First-principles data

HfV$_3$N$_4$ (hafnium vanadium nitride) in #123 | rSCAN | density of states N(E) averaged over approximately E$_F$ ± 0.2 eV: 0.790 states/eV per atom
ordered TiGa$_{0.5}$Al$_{0.5}$ in #123, +4.5% uniaxial strain along [110], other dimensions held | rVV10 | density of states N(E) averaged over approximately E$_F$ ± 0.2 eV: 0.878 states/eV per atom | average Fermi velocity: 3.341 10⁵ m/s
MnBi intermetallic in #194, -1.2% biaxial strain in the (0001) plane | r²SCAN | density of states N(E) averaged over approximately E$_F$ ± 0.2 eV: 0.395 states/eV per atom | average Fermi velocity: 5.952 10⁵ m/s | degree of spin polarisation around E$_F$: -2.43 % | maximum site-projected spin moment: 3.777 Bohr magnetons [lab value: unstrained MnBi (P63/mmc): ordered moment 3.8 μB (powder, for Mn, 293 K, form factor extrapolated to H = 0, neutron diffraction)]
Ni$_3$Cu$_3$Sn$_2$ intermetallic in #38, +1.5% biaxial strain in the (001) plane | GGA-PBEsol | density of states N(E) averaged over approximately E$_F$ ± 0.2 eV: 0.521 states/eV per atom | E$_{strain}$: 4.095 meV/atom | mean in-plane stress σ$_∥$ (positive = tensile): 3.411 GPa
Pt3PdGe4 in Pm | r²SCAN | density of states N(E) averaged over approximately E$_F$ ± 0.2 eV: 0.245 states/eV per atom
Li2InSb in P4/mmm, +1.6% biaxial strain in the (001) plane | PBE+D3(BJ) | density of states N(E) averaged over approximately E$_F$ ± 0.2 eV: 0.291 states/eV per atom
gamma′-Ni$_3$Al, at 16 GPa | GGA-PBEsol | density of states N(E) averaged over approximately E$_F$ ± 0.2 eV: 0.888 states/eV per atom | average Fermi velocity: 2.433 10⁵ m/s | degree of spin polarisation around E$_F$: -30.90 % | maximum site-projected spin moment: 0.214 Bohr magnetons | orientationally averaged unscreened plasma frequency: 4.596 eV | bulk resistivity × MFP, directional mean: 8.511 10⁻¹⁶ Ω m² [lab value: Ni3Al (cubic Cu3Au type (L1_2), Pm-3m) at ambient pressure: ordered moment 0.075 μB (for Ni, magnetisation)]
ordered W$_{0.5}$Mo$_{0.5}$Ge$_{0.5}$Si$_{1.5}$ in #38 | WC | density of states N(E) averaged over approximately E$_F$ ± 0.2 eV: 0.104 states/eV per atom
AuCuO$_4$ (gold copper oxide) in #38 | GGA-PBEsol | density of states N(E) averaged over approximately E$_F$ ± 0.2 eV: 0.616 states/eV per atom
L12-ordered CuPt$_3$, +1.2% shear strain between [110] and [001] | GGA-PBE | density of states N(E) averaged over approximately E$_F$ ± 0.2 eV: 0.857 states/eV per atom | E$_{strain}$: 0.654 meV/atom | shear component of the stress tensor: 1.187 GPa
CuMnSe$_2$ (copper manganese selenide) in #156 | GGA-PBEsol | density of states N(E) averaged over approximately E$_F$ ± 0.2 eV: 0.518 states/eV per atom | average Fermi velocity: 3.757 10⁵ m/s | degree of spin polarisation around E$_F$: 56.85 % | maximum site-projected spin moment: 4.102 Bohr magnetons
GaAlNP in #25 | GGA-PBE (remark: doubtful) | density of states N(E) averaged over approximately E$_F$ ± 0.2 eV: 0.038 states/eV per atom
hexagonal close-packed Mg | PBE+D3(BJ) | density of states N(E) averaged over approximately E$_F$ ± 0.2 eV: 0.391 states/eV per atom
ordered Sn$_{0.5}$Ge$_{0.5}$ in #194 | LDA | density of states N(E) averaged over approximately E$_F$ ± 0.2 eV: 0.525 states/eV per atom | average Fermi velocity: 10.21 10⁵ m/s | Hill-averaged shear modulus G$_H$: 18.94 GPa | E$_{VRH}$: 51.42 GPa | energy relative to wurtzite: 181.9 meV/atom | ν$_H$: 0.357
beta-tin Ge | GGA-PBE | density of states N(E) averaged over approximately E$_F$ ± 0.2 eV: 0.417 states/eV per atom | average Fermi velocity: 13.08 10⁵ m/s
MoN in P63/mmc, +2.4% uniaxial strain along [0001] | r²SCAN (remark: doubtful: the average over energy may be far from the value at the Fermi level itself, and can even change the other way) | density of states N(E) averaged over approximately E$_F$ ± 0.2 eV: 0.370 states/eV per atom
Ge4SiC3 in P3m1 | GGA-PBEsol | density of states N(E) averaged over approximately E$_F$ ± 0.2 eV: 0.278 states/eV per atom
Ti6InSb in P-6m2, at 7.5 GPa | GGA-PBE | density of states N(E) averaged over approximately E$_F$ ± 0.2 eV: 1.045 states/eV per atom
TaPtS$_4$ (tantalum platinum sulfide) in #10 | RPBE | density of states N(E) averaged over approximately E$_F$ ± 0.2 eV: 0.560 states/eV per atom
zinc-blende MnN in #216, +2% biaxial strain in the (110) plane, other dimensions held | GGA-PBEsol (remark: doubtful) | density of states N(E) averaged over approximately E$_F$ ± 0.2 eV: 0.671 states/eV per atom
ordered HfSi$_{0.75}$Ge$_{0.25}$ in #10, at 10 GPa | GGA-PBEsol | density of states N(E) averaged over approximately E$_F$ ± 0.2 eV: 0.378 states/eV per atom
hexagonal WC in P-6m2 | PBEsol+SOC | density of states N(E) averaged over approximately E$_F$ ± 0.2 eV: 0.156 states/eV per atom | average Fermi velocity: 4.730 10⁵ m/s
B2 AlNi | LDA+SOC | density of states N(E) averaged over approximately E$_F$ ± 0.2 eV: 0.411 states/eV per atom | average Fermi velocity: 7.403 10⁵ m/s
ordered Sc$_{0.5}$Ga$_{0.5}$N in #123, on the lattice of ScInN2 | r²SCAN (remark: doubtful) | density of states N(E) averaged over approximately E$_F$ ± 0.2 eV: 0.051 states/eV per atom
Sr$_2$TaSnO$_6$ (strontium tantalum tin oxide) in #123 | SCAN | density of states N(E) averaged over approximately E$_F$ ± 0.2 eV: 0.367 states/eV per atom
Hg$_5$ZnP$_2$BiAs in #38 | LDA (VWN) (remark: doubtful) | density of states N(E) averaged over approximately E$_F$ ± 0.2 eV: 0.176 states/eV per atom
CdB$_4$Ga in #47 | r2SCAN+rVV10 | density of states N(E) averaged over approximately E$_F$ ± 0.2 eV: 0.233 states/eV per atom
ordered Mg$_{0.5}$Cd$_{0.5}$ in #156 | WC (remark: doubtful: the k-mesh, or the interpolation on it, may be too coarse) | density of states N(E) averaged over approximately E$_F$ ± 0.2 eV: 0.395 states/eV per atom
Ag$_3$Zn$_3$Ge$_2$ (silver zinc germanide) in #25 | GGA-PBEsol | density of states N(E) averaged over approximately E$_F$ ± 0.2 eV: 0.329 states/eV per atom
MoReS$_6$ (molybdenum rhenium sulfide) in #83, at 4 GPa | GGA-PBEsol | density of states N(E) averaged over approximately E$_F$ ± 0.2 eV: 0.350 states/eV per atom
fluorite-type LuH$_2$, +1% biaxial strain in the (111) plane, other dimensions held | GGA-PBEsol | density of states N(E) averaged over approximately E$_F$ ± 0.2 eV: 0.195 states/eV per atom | average Fermi velocity: 7.135 10⁵ m/s | E$_{strain}$: 1.312 meV/atom | mean in-plane stress σ$_∥$ (positive = tensile): 2.404 GPa
HfTi2N2O in I4mm | LAK | density of states N(E) averaged over approximately E$_F$ ± 0.2 eV: 0.449 states/eV per atom